First-principles data

Q: What does hybrid DFT (HSE06) give for the tetragonal rubidium hexaiodotellurate(112) surface (top layer a half layer of I, then a half layer of I and I, from the bulk band edges)?
A: The CBM depth below vacuum is 4.40 eV.

Q: What does r2SCAN+U give for the (110) face of Co-åkermanite (CoCa2Si2O7) (top layer a half layer of Co, then 2 O, from the bulk band edges)?
A: The CBM depth below vacuum is 1.63 eV.

Task: estimate the hybrid DFT (HSE06) result for the AlAuSe2(100) surface in P4_2/m, No. 84 (top layer a half layer of Au, then Se, from the bulk band edges).
Answer: CBM depth below vacuum 2.92 eV

Q: What does DFT (r2SCAN) give for the Zn5TeSe4(001) surface in I-4m2, No. 119 (top layer a half layer of Zn, then Se, Zn, Se, Zn, Se, Zn and Te, from the bulk band edges)?
A: The CBM depth below vacuum is 3.81 eV.

Q: What does hybrid DFT (HSE06) give for the (110) face of PdF2 (palladium(II) fluoride) in Pa-3, No. 205 (top layer a half layer of Pd2F2, then F, from the bulk band edges)?
A: The CBM depth below vacuum is 5.57 eV.

Task: estimate the DFT (r2SCAN) result for the CdAg2GeS4(103) surface in I-42m, No. 121 (top layer Ag, then S, from the bulk band edges).
Answer: CBM depth below vacuum 4.79 eV

Q: What does DFT (r2SCAN) give for the CrLa6Ge2S14(001) surface in P1, No. 1 (top layer S, then S and La, from the bulk band edges)?
A: The CBM depth below vacuum is 3.86 eV.

Task: estimate the hybrid DFT (HSE06) result for the (0001) face of BaCu2SnS4 (copper barium tin sulfide) in P3_121, No. 152 (top layer a half layer of Ba, then S, from the bulk band edges).
Answer: CBM depth below vacuum 2.42 eV
Experimentally, BaCu2SnS4 (P3121) has an electron affinity of 3.28 eV (film, UPS and inverse photoemission).

Q: What does r2SCAN+rVV10 give for the MnMgSe2(001) surface in P-4m2, No. 115 (top layer a half layer of Mn, then Se, from the bulk band edges)?
A: The CBM depth below vacuum is 2.95 eV.

Task: estimate the hybrid DFT (HSE06) result for the Pb3O3H2I2(001) surface in C2/m, No. 12 (top layer I, then Pb, from the bulk band edges).
Answer: CBM depth below vacuum 3.09 eV

Q: What does DFT (r2SCAN) give for the (001) surface of CaRuO4 in Pbcn (ending in O over O, from the bulk band edges)?
A: The CBM depth below vacuum is 5.49 eV.

Q: What does hybrid DFT (HSE06) give for the C10H14N2O8P2Zn2(10-1) surface in P2_1/c, No. 14 (top layer H, then O (out of HO2), 2 H, a half layer of H and HO2, from the bulk band edges)?
A: The CBM depth below vacuum is 3.06 eV.

Q: What does hybrid DFT (HSE06) give for the Mg2K2Si2O7(10-10) surface in P-31m, No. 162 (top layer KMg, then 2 O, from the bulk band edges)?
A: The CBM depth below vacuum is -1.76 eV.

Task: estimate the hybrid DFT (HSE06) result for the CdHgTe2(10-10) surface in P3m1, No. 156 (top layer HgTe, then CdTe, from the bulk band edges).
Answer: CBM depth below vacuum 4.91 eV

Task: estimate the hybrid DFT (HSE06) result for the (013) surface of Ag2MgInF7 in Imma (ending in 2 F over F, from the bulk band edges).
Answer: CBM depth below vacuum 4.32 eV

Q: What does hybrid DFT (HSE06) give for the Bi2LaSrS6(001) surface in P2_1/c, No. 14 (top layer Bi (out of BiS), then S, S (out of BiS) and Sr, from the bulk band edges)?
A: The CBM depth below vacuum is 2.91 eV.

Task: estimate the hybrid DFT (HSE06) result for the (11-20) surface of SrBiMnFeO6 in R3 (ending in 2 O over O, from the bulk band edges).
Answer: CBM depth below vacuum 4.57 eV

Task: estimate the DFT (r2SCAN) result for the (20-1) surface of LaY3O6 in C2 (ending in YO3 over 2 La, from the bulk band edges).
Answer: CBM depth below vacuum 0.44 eV

Q: What does DFT (r2SCAN) give for the NbBO4(101) surface in I4_1/amd, No. 141 (top layer BO, then O, from the bulk band edges)?
A: The CBM depth below vacuum is 4.20 eV.

Task: estimate the hybrid DFT (HSE06) result for the (110) surface of CuIrSiS4 in Imma (ending in half a plane of Cu over 2 S, from the bulk band edges).
Answer: CBM depth below vacuum 4.05 eV

Q: What does r2SCAN+rVV10 give for the (010) face of H5As3O10 (triarsenic acid) in P-1, No. 2 (top layer H, then O and H, from the bulk band edges)?
A: The CBM depth below vacuum is 3.47 eV.

Q: What does hybrid DFT (HSE06) give for the In2SrSe4(010) surface in Fddd, No. 70 (top layer a half layer of Sr, then Se, from the bulk band edges)?
A: The CBM depth below vacuum is 2.41 eV.

Q: What does hybrid DFT (HSE06) give for the Cu2KH3Se2O10(11-2) surface in C2/m, No. 12 (top layer a half layer of O, then HO (out of HO2), CuHSeO2 (out of KCuHSe2O2), HO (out of HO2), a half layer of O and Cu, from the bulk band edges)?
A: The CBM depth below vacuum is 5.01 eV.

Q: What does DFT (r2SCAN) give for the BeSiAsP(110) surface in I2_12_12_1, No. 24 (top layer BeSiP2, then BeSiAs2, from the bulk band edges)?
A: The CBM depth below vacuum is 4.36 eV.

Q: What does hybrid DFT (HSE06) give for the BiLaBa2O6(100) surface in C2/m, No. 12 (top layer O, then 2 Ba, from the bulk band edges)?
A: The CBM depth below vacuum is 1.61 eV.

Q: What does hybrid DFT (HSE06) give for the Cd(H2PO3)2·H2O(1-10) surface in P-1, No. 2 (top layer H (out of HO), then H, O (out of HO) and O, from the bulk band edges)?
A: The CBM depth below vacuum is 1.45 eV.

Task: estimate the hybrid DFT (HSE06) result for the (130) surface of Bi3GaS6 in Cmc21 (ending in S over BiS, from the bulk band edges).
Answer: CBM depth below vacuum 4.01 eV

Q: What does DFT (r2SCAN) give for the (10-116) surface of Zn4SeS3 in R3m (ending in Zn4SeS3 over Zn4SeS3, from the bulk band edges)?
A: The CBM depth below vacuum is 3.79 eV.

Q: What does r2SCAN+U give for the (010) surface of Fe10O11 in P-1 (ending in half a plane of O over Fe and O, from the bulk band edges)?
A: The CBM depth below vacuum is 3.62 eV.

Q: What does DFT (r2SCAN) give for the ZnCdMg30O32(001) surface in P4/mmm, No. 123 (top layer Mg7CdO8, then Mg8O7, from the bulk band edges)?
A: The CBM depth below vacuum is 0.25 eV.

Q: What does DFT (r2SCAN) give for the Zn2Si2As3P(100) surface in C2, No. 5 (top layer a half layer of As, then ZnSi, from the bulk band edges)?
A: The CBM depth below vacuum is 4.06 eV.

Task: estimate the hybrid DFT (HSE06) result for the (001) surface of Ag2In2SeS3 in C2 (ending in S over In, from the bulk band edges).
Answer: CBM depth below vacuum 5.04 eV